* CuAgYLa (space group P4mm, No. 99), Zn substitutional on Cu, 1 in 8: PBEsol D(E) averaged from about 0.4 eV below to about 0.4 eV above EF 0.896 states/eV per atom
* SnPb3SSe3 (space group Pmm2, No. 25), P substitutional on Se (site 2 of 3), 1 in 12: BEEF-vdW (remark: doubtful: the cells may differ in a second way, such as a distortion that only some of them made, so their differences needn't come from the stated change) substitutional energy 1.55 eV
* TiPd3La2Ge4 (space group P-4m2, No. 115): WC D(E) averaged from about 0.4 eV below to about 0.4 eV above EF 0.516 states/eV per atom
* Ti3AuH3 (space group Pm-3n), Bi substituting for Ti, 1 in 12: r2SCAN ⟨d⟩ from the doped site to its 4 NNs 2.741 angstrom, volume change per atom 4.362 %
* La8Ge5Sn (space group I-4), As substituting for Ge (site 1 of 2), 1 in 10: PBEsol substitutional energy -1.27 eV
* Ga6ScLa (space group P4/mmm, No. 123), Hg substitutional on Ga (next to 8 Ga and 4 La), 1 in 24: HSE06 D(E) averaged from about 0.4 eV below to about 0.4 eV above EF 0.368 states/eV per atom
* Pt3MgO8 (space group R-3m, No. 166), neutral Cu interstitial, 48-atom cell: r2SCAN+D3(BJ)-ATM net spin magnetic moment per cell 0.920 μ_B, largest single-site spin moment (m_max) 0.437 μ_B
* Sn3HgSbAs (space group P2_1/m, No. 11), (100) slab, 8.7 Å film: PBEsol+D3(BJ) D(E) averaged from about 0.2 eV below to about 0.2 eV above EF 0.359 states/eV per atom
* TaPt (space group P4/mmm), (110) surface, 13.8 Å film: BEEF-vdW D(E) averaged from about 0.2 eV below to about 0.2 eV above EF 0.827 states/eV per atom
* TiTa3C4 (space group I4/mmm, No. 139), Hf substitutional on Ti, 1 in 4: LAK D(E) averaged from about 0.4 eV below to about 0.4 eV above EF 0.285 states/eV per atom
* tetragonal LaVO4 (space group I41/amd), Pd substituting for V, 1 in 6: HSE06 (remark: doubtful) calculated largest energy gap near the Fermi level 2.112 eV [experiment: undoped LaVO4 (monoclinic monazite, P21/c): band gap = 3.5 eV (powder)]
* Al2IrLa (space group R3m, No. 160): r2SCAN cell length a 4.366 angstrom, c 16.01 angstrom, density ρ 7.260 g/cc, mean nearest-neighbor separation 2.655 angstrom, min. internuclear distance 2.529 angstrom